We ran PET-OMAD-S (machine-learned potential) on MgBe2PN [C2/m, No. 12] and found that its mean atomic volume is 11 Å³/atom.
When an O_C center in Nb2SC MAX phase [P6_3/mmc, No. 194] (substitution level 1/8) is calculated with MACE-MPA-0 (machine-learned potential), the substitutional energy is -1.8 eV.
When the (11-20) face of ordered In0.8Al0.2P0.6As0.4 [R3m, No. 160] (6.2 Å thick layer) is calculated with HSE03, the calculated lowest direct bandgap is 1.124 eV.
We ran DFT (LDA) on the (110) face of beta-elemental tin [I4_1/amd, No. 141] (4.1 Å thick layer) (remark: doubtful) and found that its DOS near EF (about ±0.2 eV) is 0.550 states/eV per atom.
When ordered Ga0.5Al0.5As [F-43m, No. 216] is calculated with DFT-PBEsol, the lattice parameter along the a axis is 11.34 Å.
When a neutral O vacancy in MnO [R-3m] (28-atom cell, Mn-rich) is calculated with DFT-PBE, the formation energy is 1.4 eV.
In experiments on GaSb (F-43m), the band gap is 0.72 eV (zinc blende, 300 K, optical absorption). We ran DFT-r2SCAN on zinc-blende GaSb [F-43m] and found that its calculated lowest direct bandgap is 0.414 eV.
When a sheet of MoSSe [Cm] (2 layers) is calculated with PBE+D3(BJ), the avg. NN distance rNN is 2.441 Å, the vertical height h between the lowest and highest atoms is 9.743 Å and the average interlayer spacing is 6.229 Å.
We ran HSE03 on the (010) surface of Ge2STe [Cm] (6.0 Å film) and found that its VBM depth below vacuum is 5.3 eV.
Experimentally, In2O3 (Ia-3) has an ionisation energy of 8.15 eV. When the (001) surface of In2O3 [C2/c] (10.6 Å film) is calculated with DFT (LDA), the VBM depth below vacuum is 6.6 eV.
When ordered In0.5Ga0.5S0.5Se0.5 [R3m, No. 160] is calculated with rev-vdW-DF2, the calculated band gap Eg is 0.5 eV.
We ran DFT-PBEsol on the (100) surface of Ba2ZrS4 [I4/mmm] (12.3 Å film) and found that its conduction band minimum below the vacuum level is 3.7 eV.
When a P_Se center (site 2 of 4) in dialuminum triselenide (Al2Se3) [R3, No. 146] (substitution level 1/24) is calculated with RPBE (remark: doubtful: it includes the strain energy of another functional's geometry), the substitutional energy is 0.8 eV.
When Cd2MgZn3O6 [P1, No. 1] is calculated with MACE-MPA-0 (machine-learned potential), the E_form is -1.6 eV per atom.
We ran DFT-r2SCAN on a V_Mo^0 center in ordered W0.5Mo0.5N [P3m1, No. 156] (vs. pure elements, 36 atoms/cell) and found that its formation energy is 1.3 eV.
When TiHfCN [P4/mmm, No. 123] is calculated with DFT-PBEsol, the lattice parameter along the a axis is 3.152 Å and the lattice constant c is 4.369 Å.